Q: What does DFT (PBEsol) give for neutral V_Sr (site 2 of 2) in Al2HfO9Sr3 [P-3m1, no. 164] (45 atoms/cell)?
A: The DOS near EF (about ±0.4 eV) is 0.711 states/eV per atom.

Q: What does vdW-DF give for Ni6PtZn2 [C2/m, no. 12]?
A: The total magnetic moment per atom is 0.21 μB per atom.

Q: What does DFT (PBEsol) give for InNi2Np2 [P4/mbm, no. 127] (remark: not the ground state)?
A: The cell length a is 7.016 Å and the unit-cell parameter c is 3.734 Å.

Q: What does PET-OMat-S (machine-learned potential) give for a (001)-oriented surface of Ge2LaNi [Pnma, no. 62] (5.2-Å-thick slab)?
A: The surface formation energy is 0.98 J m-2.

Task: estimate the PBEsol+DMFT result for Cr_Ru in B20 ruthenium monosilicide (on 1 of 16 sublattice sites).
Answer: maximum long-time d-shell magnetic moment in the paramagnetic phase 2.033 μ_B and maximum instantaneous local moment of a d shell 2.636 μ_B

Q: What does HISS+SOC give for a (100)-oriented surface of BaCaSi [Pnma, no. 62] (12.7-Å-thick slab) (remark: doubtful: the gap is so narrow that the bands may be crossed or inverted)?
A: The theoretical energy gap is 0.12 eV.

Q: What does DFT (r2SCAN) give for neutral V_Ca in AlCa2Ga3Ir4 [P-4m2, no. 115] (30 atoms/cell)?
A: The DOS near EF (about ±0.4 eV) is 0.401 states/eV per atom.

Task: estimate the AM05 result for Ba2Cu2PSb [Amm2, no. 38].
Answer: DOS near EF (about ±0.4 eV) 0.273 states/eV per atom

Q: What does DFT (r2SCAN) give for Sc_Nb (next to 4 Nb and 4 Ti) in Nb3Ti [P4/mmm, no. 123] (doped with 4.17% scandium)?
A: The cell length a is 4.662 Å, the unit-cell parameter c is 3.289 Å, the doped-site bond distance d_avg, averaged over the 8 nearest neighbours is 2.943 Å and the volume change per atom is 0.844 %.

Q: What does hybrid DFT (HSE06) give for the (11-20) surface of SnZrBr6 [R-3] (10.2 Å film)?
A: The surface formation energy is 0.09 J m-2.

Q: What does hybrid DFT (HSE06) give for Se_N (site 6 of 6) in HfN6NbZr4 [P3m1, no. 156] (on 1 of 18 sublattice sites)?
A: The ΔE_sub is 3.23 eV.

Task: estimate the rev-vdW-DF2 result for a (010) slab of FN5Y6 (parent-cubic {110} orientation, with a thickness of about 10 Å).
Answer: DOS near EF (about ±0.2 eV) 0.268 states/eV per atom

Task: estimate the PET-MAD-S 1.6 (machine-learned potential) result for NbReS2Te2 [Imm2].
Answer: lowest Γ-point phonon frequency excluding acoustic modes (imaginary reported as negative) 73.47 cm^-1

Q: What does hybrid DFT (HSE06) give for Li substituting for Mg (site 2 of 3) in Mg5RhCu4 [P4/mmm] (1 in 20)?
A: The DOS near EF (about ±0.4 eV) is 0.255 states/eV per atom.

Q: What does HISS give for neutral V_N (next to 1 Y and 5 Zr) in N4YZr3 [Cmmm, no. 65] (32 atoms/cell)?
A: The DOS near EF (about ±0.4 eV) is 0.227 states/eV per atom.

Task: estimate the hybrid DFT (HSE06) result for a (110)-oriented surface of Pt5Rh4Zn [P4/mmm, no. 123] (7.7-Å-thick slab).
Answer: work function 5.41 eV

Q: What does DFT-LDA give for neutral Cd_Zn (next to 1 S and 3 Se) in Cd2SSe2Zn [P3m1, no. 156] (36-site supercell, all Δμ = 0 relative to the elemental phases) (remark: doubtful: it includes the strain energy of another functional's geometry)?
A: The energy of formation is 0.09 eV.

Q: What does DFT (PBEsol) give for the (11-20) surface of Ru3PtAl4 [R-3m] (6.3 Å film)?
A: The surface formation energy is 2.48 J m-2.

Task: estimate the WC result for a (10-10)-oriented surface of Ga2Pd2ScY [P-3m1, no. 164] (11.4-Å-thick slab) (remark: doubtful: it includes the strain energy of another functional's geometry).
Answer: surface formation energy 1.87 J m-2

Q: What does hybrid DFT (HSE06) give for the (10-10) surface of Rb2PuCl6 [P-3m1] (12.5 Å film)?
A: The total magnetic moment per atom is 0.44 μB per atom.

Q: What does hybrid DFT (HSE06) give for a (100)-oriented surface of Cu2La [I41/amd, no. 141] (11.9-Å-thick slab)?
A: The theoretical energy gap is 0.00 eV.

Task: estimate the hybrid DFT (HSE06) result for neutral V_Pt (12-fold site) in GaMgPt5 [P4/mmm, no. 123] (28-site supercell, all Δμ = 0 relative to the elemental phases) (remark: doubtful: it includes the strain energy of another functional's geometry).
Answer: energy of formation 0.98 eV

Q: What does optB88-vdW give for a (100)-oriented surface of MoW5 [C2/m, no. 12] (4.7-Å-thick slab)?
A: The work function is 4.46 eV.

Task: estimate the r²SCAN+rVV10 result for a (110)-oriented surface of CN2Ti3 [Cmcm, no. 63] (8.0-Å-thick slab).
Answer: work function 3.68 eV

Task: estimate the DFT (r2SCAN) result for As_N (site 2 of 3) in CN5Zr6 [C2/m, no. 12] (doped with 6.67% arsenic).
Answer: DOS near EF (about ±0.4 eV) 0.294 states/eV per atom

Q: What does DFT (PBEsol) give for neutral V_Bi (site 3 of 4) in Bi4CdGa4S [Cm, no. 8] (30-site supercell, all Δμ = 0 relative to the elemental phases)?
A: The energy of formation is 1.64 eV.

Q: What does PET-MAD-S 1.6 (machine-learned potential) give for AgCu4Pt2 [R3m, no. 160]?
A: The average volume per atom is 13.6 Å³/atom.

Q: What does B3LYP give for Hg_Mg in wurtzite magnesium telluride (on 1 of 18 sublattice sites)?
A: The theoretical largest spacing between adjacent energy levels near the Fermi level is 3.228 eV and the theoretical energy gap between occupied and unoccupied states is 3.228 eV.
Experimentally, undoped MgTe (β, wurtzite, P63mc) has a band gap of 3.49 eV (direct).

Task: estimate the HSE06+D3(BJ) result for Zr_Bi (3-fold site) in Bi2O5Te [Aem2, no. 39] (on 1 of 8 sublattice sites).
Answer: theoretical largest spacing between adjacent energy levels near the Fermi level 2.815 eV and theoretical energy gap between occupied and unoccupied states 0.000 eV
When undoped Bi2O5Te (Aem2) is measured, the band gap is 3.21 eV.

Q: What does MEAM (force field) give for Fe4Pt5 [I4/mmm, no. 139]?
A: The lowest Γ-point phonon frequency excluding acoustic modes (imaginary reported as negative) is 91.82 cm^-1.

Q: What does DFT-LDA give for a (010) slab of Pb3Se5Sn2 (~9 Å thick ({100} of the parent cubic lattice), outermost Sn replaced by Mg)?
A: The E_vac − E_CBM is 4.26 eV.

Task: estimate the DFT (PBEsol) result for neutral V_C (site 2 of 2) in BiC4Y8 [C2/m, no. 12] (26-site supercell, all Δμ = 0 relative to the elemental phases).
Answer: energy of formation 1.26 eV